Compound	Symmetry	System	Theory	Remark	Result	expt.
tetragonal hafnium oxide	No. 137	under +4.5% shear between [001] and [110]	hybrid DFT (HSE06)	doubtful: two programs disagree under PBEsol	mean distance to the nearest neighbour 2.046 Å; shortest distance from O to its first shell of neighbours 2.046 Å; longest distance from O to its first shell of neighbours 2.057 Å	-
orthorhombic Au4SnGeSb2	No. 65	-	PET-MAD-S 1.6 (machine-learned potential)	-	energy relative to the P2/m order -4.866 meV/atom	-
cubic Cs2KYBr6	No. 225	+2.4% isotropic strain within the (001) plane	r2SCAN-L	doubtful	hole mass (harmonic mean over directions) 2.195 m_e	-
orthorhombic Cu2ZrSe2Te	No. 44	-	DFT (r2SCAN)	doubtful	hole mass (harmonic mean over directions) 0.510 m_e	-
BaAl2Zr2O8	P-3	-	SCAN	-	theoretical smallest direct gap 4.905 eV	-
SrAg3Al2	P6/mmm	-1.5% uniaxial strain along [0001]	hybrid DFT (HSE06)	-	volume 20.9 Å³/atom	-
tetragonal HfSnO4	No. 115	under 6 GPa pressure	PBEsol+SOC	-	theoretical band gap 2.05 eV	-
MnP-type MoAs	Pnma	+0.75% uniaxial strain along [010]	r2SCAN+rVV10	-	density of states within about 0.2 eV of the Fermi level 0.523 states/eV per atom; energy relative to the unstrained cell 0.603 meV/atom; uniaxial stress, positive in tension 1.405 GPa	-
tetragonal Ti2ZnGa	No. 123	-	PBEsol+DMFT	-	largest lasting moment of a d shell in the paramagnet 0.351 μB; largest instantaneous moment of a d shell 1.693 μB; mass enhancement of the quasiparticles 1.386	-
zircon-type ScVO4	I41/amd	-	DFT (r2SCAN)	-	volume 11.8 Å³/atom	volume = 11.79 Å³/atom (296 K, diffraction)
Sc2Rh4SnGe	P4/nmm	-	DFT (r2SCAN)	doubtful	density of states within about 0.4 eV of the Fermi level 0.305 states/eV per atom	-
trigonal Ti4ZrSe10	No. 164	under +0.75% shear between [1-100] and [11-20]	r2SCAN+D3(BJ)	-	density of states within about 0.4 eV of the Fermi level 0.280 states/eV per atom; energy relative to the unstrained cell 0.173 meV/atom; shear stress 0.336 GPa	-